Simulation summary

- Ag2HgGeS2Se2 (C2): HSE06 calculated bandgap energy 1.0 eV
- monoclinic Na2CrOCl5 (Cm): PBEsol magnetization M 0.1 μB/atom
- rhombohedral SrAl2Zn2Ga2 (R-3m): HSE06 calculated bandgap energy 0.0 eV
- In2Al3P3As2 (R3m): PET-OMAD-S (machine-learned potential) frequency of the lowest Γ-point optical mode (negative values denote imaginary frequencies) 36.35 cm⁻¹, average lattice thermal conductivity at 300 K 17.13 W m-1 K-1, basal-plane (⊥ c) lattice thermal conductivity at T = 300 K 21.55 W m-1 K-1, lattice contribution to the c-axis thermal conductivity at 300 K 8.287 W m-1 K-1, average κL at 300 K (isotopically pure) 17.15 W m-1 K-1
- Ba3SrSi2S8 (C2): r2SCAN heat of formation -1.8 eV per atom
- tetragonal lanthanum oxide bromide (P4/nmm): PBEsol average volume per atom 21 Å³/atom; vs observed: volume 21.07 Å³/atom (diffraction)
- orthorhombic Mn3HgS3Te (Pmm2), on the lattice of Mg3HgS3Te: SevenNet-0 (machine-learned potential) frequency of the lowest Γ-point optical mode (negative values denote imaginary frequencies) 30.75 cm⁻¹
- tetragonal TaCuGe2 (P4/mmm): PET-OMAD-S (machine-learned potential) elastic stiffness constant C44 63.07 GPa, isotropic Poisson ratio (VRH) 0.392
- tetragonal Zr2Sn (I4/mmm), on the lattice of Ta2Sn: HSE06 calculated bandgap energy 0.0 eV
- cubic potassium hexafluoroplatinate (Fm-3m): PET-MAD-S 1.6 (machine-learned potential) average volume per atom 16 Å³/atom; vs observed: K2PtF6 (P-3m1): volume 14.81 Å³/atom (diffraction)
- orthorhombic Hf5Sc3In (Fmm2): LDA density of states N(E) averaged over approximately EF ± 0.4 eV 1.297 states/eV per atom
- orthorhombic ordered AlP0.8As0.2 (Imm2), at 4 GPa: r2SCAN (remark: without LO-TO splitting) ω_max(Γ) 475 cm⁻¹
- Ga3Al2P2N3 (R3m): OFR2 (remark: doubtful: it includes the strain energy of another functional's geometry) heat of formation -0.5 eV per atom
- tetragonal Fr2K2OCl2 (I4/mmm): LDA average volume per atom 31 Å³/atom
- monoclinic SnTiO3 (P21/m): PET-OMAD-S (machine-learned potential) (remark: without LO-TO splitting) ω_max(Γ) 757 cm⁻¹; vs observed: SnTiO3 (R-3): highest zone-centre phonon 706 cm⁻¹ (powder, 300 K, Raman)
- cubic PtCu2 (Fm-3m): PBEsol (remark: without LO-TO splitting) ω_max(Γ) 203 cm⁻¹